{"formula": "face-centered cubic Co", "case": "-1.2% equibiaxial strain in (001)", "xc": "EAM (force field)", "average volume per atom [A^3/atom]": 11.2, "experimental value": "unstrained Co (Fm-3m): volume = 11.13 Å³/atom (291 K, diffraction)"}
{"formula": "ordered Cd0.5Zn0.5Se0.5Te0.5", "sg": "No. 156", "case": "+2.4% strain along [11-20], no Poisson relaxation", "xc": "PBEsol", "average distance from each atom to its closest neighbor [Å]": 2.598, "smallest first-neighbour distance of zinc [Å]": 2.559, "distance from zinc to the furthest atom in its first coordination sphere [Å]": 2.640}
{"formula": "B3 AlP", "xc": "PBE0", "calculated direct band gap [eV]": 4.927, "experimental value": "smallest direct gap = 3.62 eV (experimental value from Madelung's handbook)"}
{"formula": "InGa3Al2N6", "sg": "No. 8", "case": "ε_[100] = -1%, uniaxial", "xc": "PBEsol", "calculated band gap [eV]": 1.82}
{"formula": "Ta5Ge3", "sg": "No. 140", "case": "-0.5% equibiaxial strain in (001)", "xc": "r2SCAN", "lattice parameter along the a axis [Å]": 6.597, "unit cell dimension c [Å]": 12.08, "density [g/cm³]": 14.18, "average distance from each atom to its closest neighbor [Å]": 2.624, "smallest first-neighbour distance of tantalum [Å]": 2.565, "distance from tantalum to the furthest atom in its first coordination sphere [Å]": 3.143, "experimental value": "unstrained Ta5Ge3 (α, tetragonal, I4/mcm): a = 6.6, c = 12.01 Å"}
{"formula": "MgAg6", "sg": "No. 139", "case": "ε_[100] = -0.5%, uniaxial", "xc": "EAM (force field)", "energy relative to the unstrained structure [meV per atom]": 0.111, "longitudinal stress in uniaxial tension (+) or compression (−) [GPa]": -0.405}
{"formula": "Bi3SbTe6", "case": "sheet, +1.6% biaxial strain in its plane", "xc": "PBEsol", "energy relative to the unstrained structure [meV per atom]": 3.577, "mean in-plane 2D stress (positive = tensile) [N/m]": 1.082}
{"formula": "Co5Pd3", "sg": "No. 6", "xc": "PBEsol", "ΔEf [eV per atom]": 0.07}
{"formula": "IrCu3Al8", "sg": "No. 21", "case": "+3% biaxial strain in (001), no Poisson relaxation", "xc": "PBE", "remark": "doubtful", "energy relative to the unstrained structure [meV per atom]": 19.95}
{"formula": "HfSSe", "sg": "No. 156", "case": "ε_[0001] = -4.5%, uniaxial", "xc": "LDA", "remark": "doubtful: the gap is so narrow that the bands may be crossed or inverted", "calculated band gap [eV]": 0.11}
{"formula": "BiOF", "sg": "No. 166", "case": "-1.2% equibiaxial strain in (0001)", "xc": "r2SCAN", "calculated band gap [eV]": 3.39, "experimental value": "unstrained BiOF (P4/nmm): band gap = 3.4 eV"}
{"formula": "Si2GeO6", "sg": "No. 5", "case": "+0.8% equibiaxial strain in (001)", "xc": "rigid-ion Morse (force field)", "average volume per atom [A^3/atom]": 13.9}
{"formula": "KLiTe", "sg": "No. 129", "case": "+1.5% equibiaxial strain in (001)", "xc": "PET-OMAD-S (machine-learned potential)", "average volume per atom [A^3/atom]": 29.5, "experimental value": "unstrained KLiTe (P4/nmm): volume = 30.12 Å³/atom (diffraction)"}
{"formula": "hexagonal HfB2", "xc": "TPSS", "density of states N(E) averaged over approximately EF ± 0.2 eV [states/eV per atom]": 0.101}
{"formula": "perovskite BaZrS3", "sg": "No. 62", "case": "+1% equibiaxial strain in (100)", "xc": "PBEsol", "energy relative to the unstrained structure [meV per atom]": 1.268, "average in-plane stress (σxx + σyy)/2 (tensile > 0) [GPa]": 0.861}
{"formula": "Ti3Pd5", "sg": "No. 123", "xc": "PBEsol", "average volume per atom [A^3/atom]": 15.0}